Calculated properties

Sr2TlInBr5Cl (P1) by evGW@r²SCAN -> computed band gap 6.1 eV
In₅AsSb₄ (Cm, No. 8) by r2SCAN -> computed band gap 0.0 eV
Ga₃V₂Nb (C2/m, No. 12) by HSE06 -> computed band gap 0.0 eV
Ba₂Sb (I4/mmm, No. 139) by LDA -> computed band gap 0.0 eV
SnNa₂GeCl₆ (R3, No. 146) by HSE06 -> computed band gap 4.6 eV
HgB2C8N8 (P-3m1), -1.5% biaxial strain in the (0001) plane by LDA -> computed band gap 4.5 eV
AlNiGe (F4̄3m, No. 216), +2.4% uniaxial strain along [110] by WC -> computed band gap 0.0 eV
Mo₅Nb₃ (P4mm, No. 99) by HSE06 -> computed band gap 0.0 eV
hexagonal cadmium selenide by HSEsol -> computed band gap 1.5 eV; vs lab value: band gap = 1.8 eV (295 K)
NiPtGeSi (Pmm2, No. 25) by WC -> computed band gap 0.0 eV
CdZnSSe (Pmn21) by PBEsol -> computed band gap 1.1 eV; vs lab value: Cd0.5Zn0.5S0.5Se0.5 (wurtzite, P63mc): band gap = 2.45 eV (film, 300 K, optical transmission)
Ga₃Ru₂ (I4/mmm, No. 139) by HISS -> computed band gap 0.0 eV
ZrHf₂S₆ (Cm, No. 8) by PBEsol -> computed band gap 0.8 eV
MgTe (F-43m), -3% biaxial strain in the (111) plane, other dimensions held by HSE06 -> computed band gap 3.4 eV; vs lab value: unstrained MgTe (F-43m): band gap = 3.6 eV
AlZn₂KO₄ (I4̄2m, No. 121) by LC-ωPBE -> computed band gap 9.1 eV
Cs2SrMg2S4 (C2/m) by r²SCAN+D3(BJ)-ATM -> computed band gap 3.4 eV
AlGa₃AsSb₃ (Pmm2, No. 25), +2.4% biaxial strain in the (100) plane by PBEsol -> computed band gap 0.0 eV
RhAg₂CsF₆ (R3̄, No. 148) by r²SCAN+rVV10+SOC -> computed band gap 2.1 eV
K₂TlCsI₄ (P2/m, No. 10) by HSE06 -> computed band gap 4.3 eV
Pt₅Mn (Cmmm, No. 65), +1% biaxial strain in the (010) plane by r²SCAN+rVV10 -> computed band gap 0.0 eV
InGaSTe (P-3m1), -0.5% biaxial strain in the (0001) plane by HSEsol -> computed band gap 0.4 eV
PdHf₂Si₂ (Immm, No. 71) by PBEsol -> computed band gap 0.0 eV
Ti2MoWGe4Si4 (C222) by HSE03 -> computed band gap 0.0 eV
HfO2 (P42/nmc), -2.4% biaxial strain in the (100) plane by r2SCAN -> computed band gap 5.1 eV; vs lab value: unstrained HfO2 (phase not stated): band gap = 5.68 eV